DFT results

## orthorhombic B4CoCr4Ni in Pmmn, m/n superlattice, m = 2, n = 2
MACE-MPA-0 (machine-learned potential) results
Voigt–Reuss–Hill shear modulus: 181.2 GPa
Young's modulus (Voigt–Reuss–Hill average): 450.7 GPa
VRH Poisson's ratio: 0.243
aggregate compressional wave velocity VP: 8.708 km/s
shear sound speed (polycrystalline): 5.071 km/s
θD from elastic constants: 814.6 K

## hexagonal MoP in P-6m2
MACE-MPA-0 (machine-learned potential) results
atomic volume: 14.2 A^3/atom
expt.: volume = 14.35 Å³/atom (diffraction)

## wurtzite CdSe in P63mc
DFT-PBEsol results
atomic volume: 28.3 A^3/atom
expt.: volume = 28.05 Å³/atom (diffraction)

## tetragonal AsCa2PPbSn in P4mm, m/n superlattice, m = 1, n = 1
DFT (LDA) results
elastic stiffness c33: 99.84 GPa
elastic stiffness c44: 23.00 GPa
VRH Poisson's ratio: 0.256
aggregate compressional wave velocity VP: 3.983 km/s
shear sound speed (polycrystalline): 2.280 km/s
θD from elastic constants: 256.4 K

## orthorhombic GeSnY2 in Amm2, m/n superlattice, m = 1, n = 1
DFT-PBEsol results
formation energy: -0.88 eV atom⁻¹

## β-Ge2Mo in I4/mmm
DFT-PBEsol results
atomic volume: 14.8 A^3/atom
expt.: Ge2Mo (Pnma): volume = 15.65 Å³/atom (diffraction)

## monoclinic Bi2O8SbV in P2/c, m/n superlattice, m = 2, n = 2
hybrid DFT (HSE06) results
average distance from Sb to its 4 nearest neighbors: 1.965 angstrom

## Sb2SSe2, sheet
r2SCAN+D4 results
ionization energy: 5.57 eV

## tetragonal PbPdPtYb in P4/mmm, m/n superlattice, m = 3, n = 3
DFT (r2SCAN) results
reflectance (589 nm): 67.96 %
index of refraction at 589 nm: 1.876
extinction coefficient k at 589 nm: 3.892
index of refraction at 193 nm: 1.219
extinction coefficient k at 193 nm: 1.770

## monoclinic AlGaSSeTe in Cc, m/n superlattice, m = 1, n = 1
DFT-PBEsol results
hole eff. mass (directional harmonic avg.): 0.605 m_0

## orthorhombic FeNiTa3 in Cmmm, m/n superlattice, m = 1, n = 1
MS-PBEl results
calculated energy gap: 0.00 eV

## rhombohedral CdHgSe2 in R-3m
hybrid DFT (HSE06) results
formation energy: -0.33 eV atom⁻¹

## Pd6CuAuIn2 in P-1, 2 + 2 superlattice
DFT-PBEsol results
atomic volume: 15.4 A^3/atom

## tetragonal AuPt2Zn in P4/mmm
r2SCAN+rVV10 results
average DOS within approximately ±0.4 eV of the Fermi level: 0.644 states/eV per atom

## CuAgSc2S4 in I-4, 1 + 1 superlattice
DFT (r2SCAN) results
atomic volume: 22.4 A^3/atom

## Sr2Pt6BC in P4mm, 1 + 1 superlattice
PBEsol+SOC results
calculated energy gap: 0.00 eV